Computed values

At the PBE level, Ni2Mn3O8 (space group P-1, triclinic) shows a maximum local magnetic moment of 2.32 μ_B, a magnetisation μ0M of 0.46 T and an energy of the lowest non-ferromagnetic order relative to the ferromagnetic state of -147 meV per magnetic atom.
According to PBE, Cs4CdNi3F12 (space group R-3m, rhombohedral) has a maximum local magnetic moment of 1.64 μ_B, a magnetisation μ0M of 0.00 T and an energy of the lowest non-ferromagnetic order relative to the ferromagnetic state of -3 meV per magnetic atom.
According to r²SCAN+U, Li3NiF6 (space group P1, triclinic) (remark: the magnetic order is undecided) has a maximum local magnetic moment of 0.92 μ_B, a magnetisation μ0M of 0.12 T and an energy of the lowest non-ferromagnetic order relative to the ferromagnetic state of 0.0 meV per magnetic atom.
At the r²SCAN+rVV10 level, Cs2CrI4 (space group P4/mmm) shows a maximum local magnetic moment of 3.69 μ_B, a magnetisation μ0M of 0.00 T and an energy of the lowest non-ferromagnetic order relative to the ferromagnetic state of -6 meV per magnetic atom.
At the PBE level, CrB3O6 (space group Ibam) shows a maximum local magnetic moment of 2.38 μ_B, a magnetisation μ0M of 0.00 T and an energy of the lowest non-ferromagnetic order relative to the ferromagnetic state of -3 meV per magnetic atom.
At the r²SCAN level, MnCr4VS8 (space group Pm, monoclinic) (remark: the magnetic order is undecided) shows a maximum local magnetic moment of 4.16 μ_B, a magnetisation μ0M of 0.00 T and an absolute DOS spin polarization at EF of 0.0 %.
At the r²SCAN level, Na2RuNbO6 (space group Fm-3m, cubic) shows a maximum local magnetic moment of 1.32 μ_B, a magnetisation μ0M of 0.00 T, an absolute DOS spin polarization at EF of 0.0 % and an energy of the lowest non-ferromagnetic order relative to the ferromagnetic state of -179.1 meV per magnetic atom.
According to r²SCAN, Y4Co3Al5 (space group P-6m2, hexagonal) has a maximum local magnetic moment of 1.73 μ_B, a magnetisation μ0M of 0.00 T, an absolute DOS spin polarization at EF of 0.0 % and an energy of the lowest non-ferromagnetic order relative to the ferromagnetic state of -5 meV per magnetic atom.
At the r²SCAN level, TiNbMo (space group P4/nmm, tetragonal) shows a maximum local magnetic moment of 0.33 μ_B, a magnetisation μ0M of 0.00 T, an absolute DOS spin polarization at EF of 0.0 % and an energy of the lowest non-ferromagnetic order relative to the ferromagnetic state of -2 meV per magnetic atom.
According to r²SCAN+U, NaCaNi2F7 (space group Imma) has a maximum local magnetic moment of 1.75 μ_B, a magnetisation μ0M of 0.00 T and an energy of the lowest non-ferromagnetic order relative to the ferromagnetic state of -8 meV per magnetic atom.
At the PBE+U level, Cs3Co3FeO8 (space group P-4, tetragonal) shows a maximum local magnetic moment of 3.45 μ_B, a magnetisation μ0M of 0.08 T and an energy of the lowest non-ferromagnetic order relative to the ferromagnetic state of -442 meV per magnetic atom.
At the r²SCAN level, Ba7Mn16P16 (space group C2/m, monoclinic) shows a maximum local magnetic moment of 3.65 μ_B, a magnetisation μ0M of 0.00 T and an absolute DOS spin polarization at EF of 0.0 %.
At the r²SCAN+D3 level, EuS3 (space group P-421m, tetragonal) shows a maximum local magnetic moment of 6.83 μ_B, a magnetisation μ0M of 0.97 T, an absolute DOS spin polarization at EF of 89 % and an energy of the lowest non-ferromagnetic order relative to the ferromagnetic state of 2 meV per magnetic atom.
At the r²SCAN level, Co4Fe3S8 (space group P222, orthorhombic) shows a maximum local magnetic moment of 3.36 μ_B and a magnetisation μ0M of 0.08 T.
At the r²SCAN level, CaVO2 (space group Fd-3m, cubic) shows a maximum local magnetic moment of 2.13 μ_B, a magnetisation μ0M of 0.00 T and an energy of the lowest non-ferromagnetic order relative to the ferromagnetic state of -202 meV per magnetic atom.
According to r²SCAN+U, NaMnO2 (space group P4/mmm, tetragonal) has a maximum local magnetic moment of 3.07 μ_B, a magnetisation μ0M of 0.00 T and an energy of the lowest non-ferromagnetic order relative to the ferromagnetic state of -211 meV per magnetic atom. In the lab, NaMnO2 (C2/m) shows an ordered moment of 2.92 μB (for Mn, neutron powder diffraction).
According to r²SCAN+rVV10, Li2MnTe2 (space group Ibam) has a maximum local magnetic moment of 4.11 μ_B, a magnetisation μ0M of 0.00 T and an energy of the lowest non-ferromagnetic order relative to the ferromagnetic state of -245 meV per magnetic atom.
According to r²SCAN, Gd2OsO7 (space group Cc, monoclinic) has a maximum local magnetic moment of 6.82 μ_B, a magnetisation μ0M of 0.00 T and an energy of the lowest non-ferromagnetic order relative to the ferromagnetic state of -2 meV per magnetic atom.
According to r²SCAN, CsCl-type TaRu has a maximum local magnetic moment of 0.51 μ_B, a magnetisation μ0M of 0.20 T, an absolute DOS spin polarization at EF of 59 % and an energy of the lowest non-ferromagnetic order relative to the ferromagnetic state of 5 meV per magnetic atom.
At the r²SCAN level, NiFe2VO6 (space group C2) shows a maximum local magnetic moment of 3.71 μ_B.
At the r²SCAN+U level, Fe5Ti3O14 (space group Cm, monoclinic) shows a maximum local magnetic moment of 3.89 μ_B, a magnetisation μ0M of 0.00 T and an energy of the lowest non-ferromagnetic order relative to the ferromagnetic state of -154 meV per magnetic atom.
According to r²SCAN, Lu2YMg3 (space group P4/mmm, tetragonal) has a maximum local magnetic moment of 0.11 μ_B, a magnetisation μ0M of 0.01 T, an absolute DOS spin polarization at EF of 5 % and an energy of the lowest non-ferromagnetic order relative to the ferromagnetic state of 3 meV per magnetic atom.
At the r²SCAN level, MgFe3V2O8 (space group C2/m, monoclinic) (remark: the magnetic order is undecided) shows a maximum local magnetic moment of 3.66 μ_B, a magnetisation μ0M of 0.06 T, an absolute DOS spin polarization at EF of 2 % and an energy of the lowest non-ferromagnetic order relative to the ferromagnetic state of -217 meV per magnetic atom.
At the r²SCAN+U level, Mn2CrWO6 (space group P1, triclinic) shows a maximum local magnetic moment of 4.11 μ_B, a magnetisation μ0M of 0.62 T and an energy of the lowest non-ferromagnetic order relative to the ferromagnetic state of -35.6 meV per magnetic atom.